Calculated properties

| Crystal | Symmetry | System | Theory | Volume [Å^3/atom] | observed |
|---|---|---|---|---|---|
| ScSbTe3 | P3m1 | - | DFT-LDA | 33.7 | - |
| ordered Hf0.4Zr0.6O2 | R-3m | - | DFT-LDA | 10.5 | - |
| Cs2SnCl6 | I4/mmm | - | DFT (PBE) | 34.4 | Cs2SnCl6 (Fm-3m): volume = 30.78 Å³/atom (diffraction) |
| ZrOS | P213 | - | PET-OMat-S+D3(BJ) (machine-learned potential) | 15.4 | volume = 15.40 Å³/atom (diffraction) |
| WMoS2Se2 | Pm | +1% isotropic strain within the (001) plane | PBE+D3(BJ) | 18.9 | - |
| TiVSi2 | Pmm2 | +1.2% isotropic strain within the (010) plane | DFT (PBE) | 14.0 | - |
| CdFeO2 | P4/mmm | - | DFT (PBEsol) | 11.5 | - |
| Al2Se2ClBr | Pmm2 | +1.2% isotropic strain within the (001) plane | PBE+D3(BJ) | 22.9 | - |
| L12 ScAl3 | - | P = 12 GPa | DFT (PBEsol) | 15.2 | - |
| Pb2ScNbO6 | P4/mmm | - | r2SCAN meta-GGA | 13.5 | - |
| ZrWC2 | P-6m2 | under uniaxial strain of +1.2% in the [1-100] direction | SevenNet-0 (machine-learned potential) | 12.0 | - |
| SnPtS2Se2 | Pm | - | PBE+D3(BJ) | 21.4 | - |
| ZnCdSn2O6 | Cm | - | PET-OMat-S (machine-learned potential) | 14.1 | - |
| K2SeCl3I3 | R3m | P = 2 GPa | PET-OMAD-S (machine-learned potential) | 29.8 | - |
| Hf2TiCrN4 | P2/m | +1.5% isotropic strain within the (100) plane | MACE-MPA-0 (machine-learned potential) | 10.6 | - |
| InSnTe2 | P4/mmm | -0.5% isotropic strain within the (001) plane | DFT (PBEsol) | 30.0 | - |
| MgGeO3 | R32 | +2.4% isotropic strain within the (0001) plane | rigid-ion Morse (force field) | 10.1 | unstrained MgGeO3 (C2/c): volume = 10.88 Å³/atom (293 K, diffraction) |
| W6Cr7 | R-3m | +1.5% isotropic strain within the (0001) plane | PET-OMat-S (machine-learned potential) | 14.0 | - |
| willemite-II Si3N4 | - | +3% isotropic strain within the (001) plane | vdW-DF-C09 | 10.0 | unstrained Si3N4 (P63/m): volume = 10.39 Å³/atom (150 K, diffraction) |
| TiHfCN | P4/mmm | -1% isotropic strain within the (001) plane | DFT (PBE) | 11.0 | - |
| Zn5SeTe4 | I-4 | - | DFT (PBE) | 29.3 | - |
| TiMo | Cmmm | - | AM05 | 15.5 | - |
| Si-III | - | P = 4.5 GPa | EDIP (force field) | 18.0 | Si (Ia-3) at ambient pressure: volume = 18.26 Å³/atom (diffraction) |
| ordered GeS0.6Se0.4 | Imm2 | - | MACE-MPA-0 (machine-learned potential) | 21.6 | - |
| LaYO3 | P3m1 | +1.5% isotropic strain within the (10-10) plane | MACE-MPA-0+D3(BJ) (machine-learned potential) | 15.1 | - |
| Ni2AsBr | P-4m2 | +1.2% uniaxial strain along [100] | AM05+U | 17.7 | - |
| Mo2Pt2Cu | I4mm | - | RPBE | 15.0 | - |
| GeSi3O8 | C2/m | - | vdW-DF-C09 | 8.4 | - |
| ordered Hf0.5Ti0.5O2 | P-4m2 | - | DFT-LDA | 10.0 | - |
| Ni2AgSn | Fm-3m | - | DFT (PBEsol) | 14.1 | - |
| L12 Pd3Fe | Pm-3m | +2.4% isotropic strain within the (001) plane | PET-OMat-S (machine-learned potential) | 14.9 | - |
| Bi2Sb2Se3Te3 | Cm | - | PET-OMat-S+D3(BJ) (machine-learned potential) | 30.0 | - |